[PBEsol] SnSi5C6 (P3m1): calculated band gap = 0.6 eV
[PET-OMAD-S (machine-learned potential)] germanium selenide (P6₃mc): volume per atom = 27 Å³ per atom [expt.: GeSe (Pnma): volume = 22.91 Å³/atom (diffraction)]
[GFN1-xTB (tight binding)] B3PAs2 (Imm2), +1.6% biaxial strain in the (100) plane (remark: without LO-TO splitting): highest optical phonon frequency at Γ = 716 cm-1
[r²SCAN] ordered Ga₀.₈Al₀.₂As (Cm): calculated band gap = 0.9 eV [expt.: Ga0.8Al0.2As (alloy, F-43m): band gap = 1.76 eV (film, low temperature, -400 mV bias, photocurrent onset)]
[PBEsol] BaInP (I4₁md), at a pressure of 4.5 GPa: lattice parameter a = 4.642 Å, cell length c = 14.68 Å, volumetric mass density = 5.946 g/cm³, mean nearest-neighbor separation = 2.763 Å, shortest Ba nearest-neighbour distance = 3.271 Å, longest center-to-vertex distance in the Ba coordination polyhedron = 3.555 Å
[GW (G0W0 from PBE)] ordered In₀.₅Ga₀.₅P (P3m1): calculated min. direct gap = 1.266 eV [expt.: In0.5Ga0.5P (alloy, F-43m): band gap = 1.9 eV (298 K, direct, random alloy (disordered Ga/In))]
[HSE06] AlSb₂Tl (P-4m2): calculated band gap = 0.2 eV
[WC] ordered Mg₀.₅Zn₀.₅O (P3m1): directionally averaged hole effective mass (harmonic mean) = 0.796 m_e
[MACE-MPA-0 (machine-learned potential)] IrO₄Ti (Cmmm), -1% [001] uniaxial strain: volume per atom = 11 Å³ per atom
[PBEsol] IrCu2Al3 (Fmm2), at 3 GPa: density of states within about 0.2 eV of the Fermi energy = 0.319 states/eV per atom
[optB88-vdW] O₆Sn₂TaTi (Pmm2), (001) biaxial strain, ε = +1%: volume per atom = 13 Å³ per atom
[MACE-MPA-0 (machine-learned potential)] NbO₈Ti₃ (Cmmm): incompressibility = 187 GPa
[PBEsol] Al3NO3 (R-3m): electron effective mass = 0.36 m_e
[PBE] W3Mo5N8 (Cm), +2% biaxial strain in the (001) plane, other dimensions held: calculated band gap = 0.0 eV
[r²SCAN] SnGeTe2 (P4/mmm), +3% biaxial strain in the (001) plane: lattice parameter a = 4.503 Å, cell length c = 6.175 Å, volumetric mass density = 5.922 g/cm³, mean nearest-neighbor separation = 3.088 Å, shortest Te nearest-neighbour distance = 3.088 Å, longest center-to-vertex distance in the Te coordination polyhedron = 3.184 Å
[LAK] GeS₄Sb₂ (I-4m2) (remark: doubtful: it includes the strain energy of another functional's geometry): E_form = -0.1 eV/atom
[PBE0@PBE] Cd₃MgO₆Zn₂ (P31m), -0.5% [11-20] uniaxial strain: calculated min. direct gap = 2.467 eV
[r²SCAN] Zn2InAlO5 (P63/mmc) (remark: doubtful: it includes the strain energy of another functional's geometry): E_form = -2.2 eV/atom
[PBE] MoSi₂Ti (P-6m2): incompressibility = 159 GPa
[PBE] Ba₂InNd (Fm-3m): E_form = 0.1 eV/atom
[mBJ] 2H-aluminum phosphide: calculated min. direct gap = 3.125 eV [expt.: AlP (phase not stated): smallest direct gap = 3.62 eV (77 K)]
[RPBE] KNaI2 (R-3m), +3% biaxial strain in the (0001) plane: strain energy per atom = 4.075 meV atom⁻¹, average in-plane stress (σxx + σyy)/2 (tensile > 0) = 0.492 GPa
[PBE] TaSbS5 (Cmcm): volumetric mass density = 3.100 g/cm³, mean nearest-neighbor separation = 2.375 Å, lattice parameter a = 9.023 Å, cell parameter along the b axis = 11.51 Å, cell length c = 9.555 Å, average distance from the S site to its 2 nearest neighbors = 2.462 Å
[r²SCAN] Br₂HfN₂Zr, 2D sheet: electron effective mass = 0.56 m_e
[PBE] GaBAsSb (Pmm2), +3% uniaxial strain along [100]: strain energy per atom = 6.538 meV atom⁻¹, σ (uniaxial, tension positive) = 3.265 GPa
[PBE+D3(BJ)] ZrCl3 (P63/mcm), +1.5% uniaxial strain along [1-100], other dimensions held: strain energy per atom = 0.162 meV atom⁻¹, σ (uniaxial, tension positive) = 0.297 GPa
[PBEsol] WReS4, sheet, +2% biaxial strain in its plane: workfunction = 4.3 eV
[r²SCAN] CMoNZr (P3m1), -1.5% [0001] uniaxial strain: volume per atom = 12 Å³ per atom
[PBEsol] Cl₆K₅Rb (C2/m), (100) biaxial strain, ε = +2.25%: longest center-to-vertex distance in the Cl coordination polyhedron = 3.237 Å, strain perpendicular to the (100) plane = -2.468 %
[r²SCAN] ordered Ge₀.₅Sn₀.₅O₂ (P-6m2): electron effective mass = 0.33 m_e
[EAM (force field)] Co₂CuNi (P4/mmm): modulus of rigidity (Hill average) = 68.80 GPa, Young's modulus (Voigt–Reuss–Hill average) = 181.6 GPa, stiffness matrix element C11 = 217.8 GPa, stiffness matrix element C12 = 145.8 GPa, stiffness matrix element C13 = 143.3 GPa, stiffness matrix element C33 = 214.2 GPa
[PBE] CoP₂Zr₂ (P6₃/mmc): volume per atom = 16 Å³ per atom